Computed values

| Compound | Symmetry | System | expt. | Theory | Remark | Top optical phonon [cm-1] |
|---|---|---|---|---|---|---|
| Na3InF6 | Fm-3m | at 5 GPa | - | DFT-LDA | without LO-TO splitting | 628 |
| zincblende hafnium nitride | - | - | - | SevenNet-0 (machine-learned potential) | without LO-TO splitting | 309 |
| hexagonal-diamond germanium | - | under biaxial strain of +2.4% in the (10-10) plane | unstrained Ge (4-layer polytype, P63/mmc): highest zone-centre phonon 299 cm⁻¹ (powder, Raman) | GGA-PBE | without LO-TO splitting | 268 |
| GaYN2 | P3m1, trigonal | - | - | MACE-MPA-0 (machine-learned potential) | without LO-TO splitting | 520 |
| In3P2Sb | I-4m2, tetragonal | - | In3P2Sb (alloy, F-43m): highest zone-centre phonon 295 cm⁻¹ (film, room-temperature Raman scattering) | GGA-PBEsol | without LO-TO splitting | 300 |
| CoNiB2 | Pmn2_1, orthorhombic | - | - | SevenNet-l3i5 (machine-learned potential) | without LO-TO splitting | 687 |
| boron antimonide (BSb) | P3m1, trigonal | - | - | r²SCAN+rVV10 | without LO-TO splitting | 591 |
| GaAl3O6 | R3 | - | - | GGA-PBEsol | without LO-TO splitting | 718 |
| LaCsAsCl | R3m, rhombohedral | - | - | PET-OMAD-S (machine-learned potential) | without LO-TO splitting | 169 |
| Al6P2As3Sb | Cm | +1.6% uniaxial strain along [001] | - | PET-MAD-S 1.6 (machine-learned potential) | without LO-TO splitting | 391 |
| Co2IrTa | P4/mmm, tetragonal | - | - | GGA-PBEsol | without LO-TO splitting | 246 |
| wurtzite boron phosphide | P6_3mc, hexagonal | - | BP (zinc blende, F-43m): highest zone-centre phonon 794 cm⁻¹ (300 K, Raman scattering) | PET-MAD-S 1.6 (machine-learned potential) | without LO-TO splitting | 808 |
| Ni3Sb | P6_3/mmc, hexagonal | under biaxial strain of +1.5% in the (0001) plane | - | DFT-LDA | without LO-TO splitting | 281 |
| alpha-germanium telluride | - | under biaxial strain of +0.75% in the (0001) plane | unstrained GeTe (rhombohedral, R3m): highest zone-centre phonon 122 cm⁻¹ (A1 mode, Raman) | GGA-PBEsol | without LO-TO splitting | 118 |
| Mg2Pt | Fm-3m, cubic | - | - | GGA-PBE | without LO-TO splitting | 269 |
| hexagonal Gd2O3 | P-3m1 | -3% uniaxial strain along [1-100] | unstrained Gd2O3 (Ia-3): highest zone-centre phonon 569 cm⁻¹ (powder, Raman) | GGA-PBEsol | without LO-TO splitting | 485 |
| ordered CsAgBr1.5Cl1.5 | Fmm2, orthorhombic | - | - | PET-OMAD-S (machine-learned potential) | without LO-TO splitting | 290 |
| gallium nitride (GaN) | - | under biaxial strain of +0.75% in the (0001) plane | unstrained GaN (P63mc): highest zone-centre phonon 692 cm⁻¹ (300 K, inelastic x-ray scattering) | r²SCAN+D3(BJ)-ATM | without LO-TO splitting | 696 |
| ordered Sn0.25Si0.75 | R3m, rhombohedral | - | - | PET-OMAD-S (machine-learned potential) | without LO-TO splitting | 452 |
| CaF2 | Fm-3m | - | highest zone-centre phonon 320 cm⁻¹ (fluorite, Raman spectroscopy) | PET-OMat-S (machine-learned potential) | without LO-TO splitting | 306 |
| Si3As4 | P31c, trigonal | - | - | GGA-PBEsol | without LO-TO splitting | 417 |
| aluminum nitride (AlN) | - | under biaxial strain of +3.6% in the (0001) plane | AlN (F-43m): highest zone-centre phonon 646 cm⁻¹ (film, infrared spectroscopic ellipsometry) | PBE+D4 | without LO-TO splitting | 701 |
| ordered Ga0.5Al0.5N | Pmn2_1, orthorhombic | external pressure of 4 GPa | - | GGA-PBEsol | without LO-TO splitting | 732 |
| CeBaNaAsO6 | F-43m, cubic | (001)-plane biaxial strain: -4.5%, cell clamped out of plane | - | GGA-PBEsol | without LO-TO splitting | 893 |